Simulation summary

With r²SCAN+D3(BJ), we obtain for MgSc₄Al₅ in P4/mmm (+3% biaxial strain parallel to (001), zero out-of-plane strain) a theoretical band gap of 0.00 eV.
Calculations on ordered Ti₂PtSi₁.₅Ge₀.₅ in Amm2 with LAK yield a theoretical band gap of 0.00 eV.
With vdW-DF-cx, we obtain for Ti₄Co₃Ni in Amm2 a theoretical band gap of 0.00 eV.
With HSE06, we obtain for C₆H₈Cl₂N₂Ni in P2/c (pressure: 4.5 GPa) a theoretical band gap of 3.54 eV.
With HSEsol, we obtain for BaMg₂Ge₂ in I4/mmm a theoretical band gap of 0.00 eV.
Calculations on ordered MoOI₀.₅Cl₃.₅ in P1 (+1.5% isotropic strain within the (100) plane) with TPSSh yield a theoretical band gap of 1.22 eV.
Calculations on Na2MnSiSe4 in P-4 (+1% biaxial strain in the (100) plane) with HSE12 yield a theoretical band gap of 3.33 eV.
Calculations on stannous chloride in Pnma (constrained to the SnBr₂ lattice) with r²SCAN+rVV10 yield a theoretical band gap of 3.10 eV. Experiment gives unstrained SnCl2 (Pnma) a band gap of 3.9 eV (300 K, diffuse reflectance).